Calculated properties

[hybrid DFT (HSE06)] rhombohedral As1 Te2 Tl1 (space group R3m, rhombohedral): calculated lowest direct bandgap = 0.723 eV
[MS0] monoclinic aluminium orthovanadate (space group P2/c, monoclinic): calculated lowest direct bandgap = 1.983 eV
[DFT-PBEsol] orthorhombic Mg1 Se2 (space group Pnnm, orthorhombic): calculated lowest direct bandgap = 1.148 eV
[hybrid DFT (HSE06)] monoclinic Ba1 Ca1 Sr2 Te4 (space group P2/m, monoclinic), under biaxial strain of +1% in the (100) plane: calculated lowest direct bandgap = 2.365 eV
[r²SCAN+D4] wurtzite indium monoarsenide (space group P63mc, hexagonal): calculated lowest direct bandgap = 0.186 eV [expt.: InAs (wurtzite, P63mc): band gap = 0.44 eV (nanostructure, 300 K, polarized photocurrent spectroscopy)]
[HSE12+SOC] orthorhombic Hg2 S2 Te3 Zn3 (space group Imm2, orthorhombic), -2% [100] uniaxial strain: calculated lowest direct bandgap = 0.730 eV, strain-induced change in total energy = 2.192 meV per atom, uniaxial tensile stress (negative in compression) = -1.296 GPa
[hybrid DFT (HSE06)] trigonal As2 B3 Sb1 (space group P3m1, trigonal), under biaxial strain of -1.5% in the (10-10) plane: calculated lowest direct bandgap = 2.213 eV
[hybrid DFT (HSE06)] rhombohedral Au1 Cs3 K2 Sb2 (space group R-3m, rhombohedral), under biaxial strain of -1.2% in the (0001) plane: calculated lowest direct bandgap = 2.060 eV
[hybrid DFT (HSE06)] hexagonal As1 Cu1 Sr1 (space group P63/mmc, hexagonal): calculated lowest direct bandgap = 0.929 eV
[DFT-PBEsol] tetragonal Al7 N1 P6 (space group I-4m2, tetragonal), in the Ga7NP6 lattice: calculated lowest direct bandgap = 1.365 eV
[evGW0@r²SCAN] rhombohedral Na7 O6 Sb1 (space group R3, rhombohedral): calculated lowest direct bandgap = 4.597 eV
[GW (G0W0@HSE06)] SbBr3 (space group P-1), at 3 GPa: calculated lowest direct bandgap = 3.117 eV
[GW (G0W0@HSE06)] sanmartinite (zinc tungsten oxide), +1.2% [001] uniaxial strain: calculated lowest direct bandgap = 4.916 eV
[hybrid DFT (HSE06)] chalcopyrite copper aluminum selenide (space group I-42d, tetragonal), +2.25% [110] uniaxial strain: calculated lowest direct bandgap = 2.228 eV, strain-induced change in total energy = 2.661 meV per atom, uniaxial tensile stress (negative in compression) = 1.712 GPa [expt.: unstrained CuAlSe2 (chalcopyrite, I-42d): band gap = 2.67 eV]
[DFT (r2SCAN)] monoclinic potassium hexabromohafnate (space group C2/m, monoclinic): calculated lowest direct bandgap = 3.697 eV
[hybrid DFT (HSE06)] Ba3Sc2WO9 (space group P-3m1): calculated lowest direct bandgap = 3.957 eV
[DFT (r2SCAN)] monoclinic Lu4 N2 O3 (space group C2/m, monoclinic): calculated lowest direct bandgap = 2.423 eV
[HSE06+D3(BJ)] trigonal Hf2 S2 Se4 Sn1 (space group P3m1, trigonal): calculated lowest direct bandgap = 1.987 eV, directional harmonic mean hole mass ⟨1/mh*⟩⁻¹ = 0.281 m_e
[M06-SX] BaAgSeF (space group P4/nmm), +2% uniaxial strain along [100]: calculated lowest direct bandgap = 2.338 eV
[DFT (r2SCAN)] MgCu2SnSSe3 (space group Cm): calculated lowest direct bandgap = 0.326 eV
[HSE03] tetragonal aluminium arsenide (space group P42/mnm, tetragonal): calculated lowest direct bandgap = 2.121 eV [expt.: AlAs (phase not stated): smallest direct gap = 3.13 eV (4 K)]
[r²SCANh] orthorhombic Al2 N3 Sc1 (space group Immm, orthorhombic): calculated lowest direct bandgap = 3.540 eV
[r²SCAN+D4+SOC] rhombohedral Al3 As1 Ga1 Sb3 (space group R3m, rhombohedral), +3% [1-100] uniaxial strain: calculated lowest direct bandgap = 0.258 eV
[hybrid DFT (HSE06)] orthorhombic Pt2 S1 Se1 (space group Fmmm, orthorhombic), -0.75% [100] uniaxial strain: calculated lowest direct bandgap = 1.462 eV, strain-induced change in total energy = 0.525 meV per atom, uniaxial tensile stress (negative in compression) = -1.116 GPa
[mTASK] tetragonal Cd2 Cl2 F4 Li1 Tl1 (space group I4mm, tetragonal), at 1 gigapascals: calculated lowest direct bandgap = 5.380 eV
[HSE12s] rhombohedral Cd4 Hg1 Se1 Te4 (space group R3m, rhombohedral): calculated lowest direct bandgap = 0.845 eV
[hybrid DFT (HSE06)] Cd3ZnS3Se (space group P3m1): calculated lowest direct bandgap = 1.801 eV
[CAM-B3LYP] orthorhombic Ge1 O4 Ti1 (space group Pmmm, orthorhombic), in the GeSiO4 lattice: calculated lowest direct bandgap = 6.754 eV
[DD-r²SCANH] cubic K1 O1 Rb1 (space group F-43m, cubic): calculated lowest direct bandgap = 4.703 eV
[DFT-PBEsol] monoclinic Lu1 O8 Ta2 Y1 (space group C2, monoclinic): calculated lowest direct bandgap = 4.145 eV
[LAK] hexagonal Ca2 I1 N1 (space group P63/mmc, hexagonal), at 1.5 gigapascals: calculated lowest direct bandgap = 2.959 eV
[HSE06@PBE] cubic rubidium hexafluorogermanate: calculated lowest direct bandgap = 8.654 eV